Simulation summary

LuSbO3 in R-3 by PBE+D3(BJ) (remark: doubtful: it includes the strain energy of another functional's geometry) => formation energy -2.36 eV/atom
Y₃In₃Al₂N₈ (yttrium indium aluminum nitride) in Cm, No. 8 by revPBE (remark: doubtful: it includes the strain energy of another functional's geometry) => formation energy -0.51 eV/atom
GaAl4As5 in Cm by DFT-r2SCAN => formation energy -0.60 eV/atom
Ag₂Ba₂BiP in P6̄m2, No. 187 by r²SCAN+D3(BJ) (remark: doubtful: it includes the strain energy of another functional's geometry) => formation energy -0.78 eV/atom
AgAlTe₂ (silver aluminum telluride) in I4̄2d, No. 122 by MACE-MPA-0 (machine-learned potential) => formation energy -0.39 eV/atom
NaLiBaCa5N2 in Amm2 by DFT-r2SCAN (remark: doubtful: it includes the strain energy of another functional's geometry) => formation energy -0.46 eV/atom
LiFeSSe in P3m1 by DFT-PBEsol (remark: doubtful: it includes the strain energy of another functional's geometry) => formation energy -0.46 eV/atom
AgSbO3 in R-3c by DFT-PBEsol (remark: doubtful: it includes the strain energy of another functional's geometry) => formation energy -0.92 eV/atom
GaAl₆N₇ (gallium aluminum nitride) in R3m, No. 160 by DFT-PBEsol => formation energy -1.37 eV/atom
CoAuIn2 in Cmmm by SevenNet-0 (machine-learned potential) => formation energy 0.01 eV/atom
Mo₃ReS₈ (molybdenum rhenium sulfide) in Pm, No. 6, ultrathin sheet, 1 monolayer by PET-OMat-S (machine-learned potential) (remark: doubtful: it includes the strain energy of another functional's geometry) => formation energy -0.77 eV/atom
full-Heusler Co₂FeGe by DFT-PBEsol => formation energy -0.19 eV/atom [expt.: formation enthalpy -46 kJ/mol (give or take 0.022, at 298 K, by direct synthesis calorimetry)]
Mg2Zn3O5 in R3m by PBE+D3 => formation energy -1.95 eV/atom
ZrVWC₂ (zirconium vanadium tungsten carbide) in R3m, No. 160 by SevenNet-l3i5 (machine-learned potential) => formation energy -0.40 eV/atom
Sc₂Se₂Te in R3m, No. 160, ultrathin sheet, 1 monolayer by rev-vdW-DF2 => formation energy -1.47 eV/atom
NaLiS₂ (sodium lithium sulfide) in P3m1, No. 156 by PET-OMat-S (machine-learned potential) => formation energy -0.86 eV/atom